Simulation summary

## tetragonal Mg-Ta-Rh compound MgTaRh2 [P4/mmm]
PBEsol results
lowest optical phonon at the zone centre (negative if imaginary): 108.6 cm⁻¹

## tetragonal Ti-Nb-Mo-Al compound TiNbMoAl [P4mm], Si replacing Al, substitution level 1/8
PBEsol results
substitution energy: -0.53 eV

## monoclinic bismuth telluride (Bi3Te4) [C2/m]
N12 results
theoretical band gap: 0.00 eV

## trigonal TiHf2SiC4 [P3m1]
MACE-MPA-0 (machine-learned potential) results
remark: doubtful: it relaxed to a cell whose proportions differ from the given one's by over 8%
bulk modulus: 141 GPa

## IrCo4Ni3 [P3m1], (11-20) surface, 6.3 Å film
r²SCAN results
density of states within about 0.2 eV of the Fermi level: 0.980 states/eV per atom
spin polarisation near the Fermi level: -52.34 %
largest spin moment on one atom: 2.146 μB

## Mg5Rh6Sn [C2/m], neutral C interstitial, 36-atom cell
r²SCAN results
density of states within about 0.4 eV of the Fermi level: 0.319 states/eV per atom

## tetragonal titanium niobium germanide (TiNbGe) [P4/nmm]
HISS results
density of states within about 0.2 eV of the Fermi level: 0.446 states/eV per atom

## cubic Ba3GeO5 [P-43m], Ga replacing Ge, substitution level 1/4
PBEsol results
theoretical widest gap near the Fermi level: 2.902 eV
theoretical gap between filled and empty levels: 0.000 eV

## Sc2Cr2CSi2 [C2/m]
HSE06 results
remark: doubtful: it includes the strain energy of another functional's geometry
energy of formation: -0.35 eV/atom

## monoclinic Ti-Al compound Ti3Al7(110) surface [C2/m], 3.7 Å thick film
HSE06 results
remark: doubtful: it includes the strain energy of another functional's geometry
surface energy: 1.87 J/m2

## monoclinic In2CuAgSe2Te2 [C2]
HSE06 results
theoretical widest gap near the Fermi level: 0.790 eV
theoretical gap between filled and empty levels: 0.790 eV

## Ta2Al3 [Fdd2], (100) surface, 6.8 Å film
HSE06 results
theoretical band gap: 0.00 eV

## triclinic CaSbO4(110) surface [P-1], 11.4 Å thick film
LDA results
electron affinity: 4.04 eV

## rhombohedral BiIr4As3S4 [R3]
PBEsol results
mean electron mass: 0.58 m_e

## tetragonal tin telluride (SnTe3) [P4/nmm], (100) slab, 8.8 Å thick film
PBEsol+D3 results
remark: doubtful
density of states within about 0.2 eV of the Fermi level: 0.466 states/eV per atom

## K2PdS2 [Pbam]
EV93 results
hole mass (harmonic mean over directions): 1.508 m_e

## orthorhombic Mg-Y compound Mg5Y3 [Cmmm], Zn replacing Mg (site 3 of 3), substitution level 1/20
SG4 results
density of states within about 0.4 eV of the Fermi level: 0.822 states/eV per atom

## WPtAu [P4/nmm]
r²SCAN results
volume: 16.2 Å³/atom

## MgZn5SSe5 [Pm]
HISS results
theoretical widest gap near the Fermi level: 3.076 eV
theoretical gap between filled and empty levels: 3.076 eV

## HgZn3Se4 [Pmn21]
PBEsol results
shear modulus (Hill average): 23.80 GPa
Young's modulus (Hill average): 63.18 GPa
Poisson's ratio (Hill average): 0.327

## rhombohedral Cu-Al compound CuAl4(10-11) surface [R-3m], 4.9 Å thick film
HSE06 results
remark: doubtful: it includes the strain energy of another functional's geometry
surface energy: 0.94 J/m2

## tetragonal Pb7SeTe6 [I4/mmm], neutral Pb-on-Te antisite defect (site 2 of 3), supercell size: 28 atoms, reference: pure elements
WC results
remark: doubtful: it includes the strain energy of another functional's geometry
defect formation energy: 1.75 eV

## α-tellurium(IV) oxide [P41212], P replacing O, doped with 6.25% phosphorus
PBEsol results
theoretical widest gap near the Fermi level: 1.117 eV
theoretical gap between filled and empty levels: 0.049 eV
experimental value: undoped TeO2 (α, P41212): optical gap 3.75 eV

## A15 PbNb3
r²SCAN results
volume: 19.2 Å³/atom
experimental value: volume 18.96 Å³/atom (diffraction)

## monoclinic scandium orthoniobate(010) surface [C2/c], 5.2 Å thick film
PBEsol+DMFT results
largest lasting moment of a d shell in the paramagnet: 0.000 μB
largest instantaneous moment of a d shell: 1.376 μB

## rhombohedral Cs4SSe [R-3m], N replacing S, substitution level 1/4
HSE06 results
theoretical widest gap near the Fermi level: 1.612 eV
theoretical gap between filled and empty levels: 1.612 eV
net spin moment of the cell: 1 μB
largest spin moment on one atom: 0.968 μB

## tetragonal Ta-Ir compound TaIr2(101) surface [I41/amd], 7.7 Å thick film
r²SCAN results
surface energy: 3.36 J/m2

## monoclinic Ag3Pd3CaSr2Ba3 [C2]
PBEsol results
density of states within about 0.4 eV of the Fermi level: 0.510 states/eV per atom
shear modulus (Hill average): 16.00 GPa
Young's modulus (Hill average): 41.59 GPa
highest zone-centre vibration of the computed cell: 160.4 cm⁻¹
energy of mixing from BaSrPdAg and BaCaPdAg in the Amm2 structure: 1.221 meV/atom
Poisson's ratio (Hill average): 0.299

## Mg2Cd3Se2Te3 [Imm2], (010) surface, 4.5 Å film
r²SCAN results
ionization energy: 5.85 eV

## LaRhNiAl2 [P4/nmm]
PBEsol results
density of states within about 0.2 eV of the Fermi level: 0.646 states/eV per atom
shear modulus (Hill average): 35.27 GPa
Young's modulus (Hill average): 95.65 GPa
elastic constant C11: 161.5 GPa
elastic constant C12: 84.91 GPa
elastic constant C13: 86.63 GPa

## triclinic barium vanadium tin fluoride (BaVSn2F8) [P-1], (010) slab, 11.0 Å thick film
HISS results
theoretical band gap: 3.06 eV

## cubic Mg-Ni-Zn compound MgNi4Zn [F-43m], Ag replacing Zn, substitution level 1/4
r²SCAN results
lattice constant a: 6.664 Å
mean distance from the doped site to its 16 nearest neighbours: 2.817 Å
change in volume per atom: 0.842 %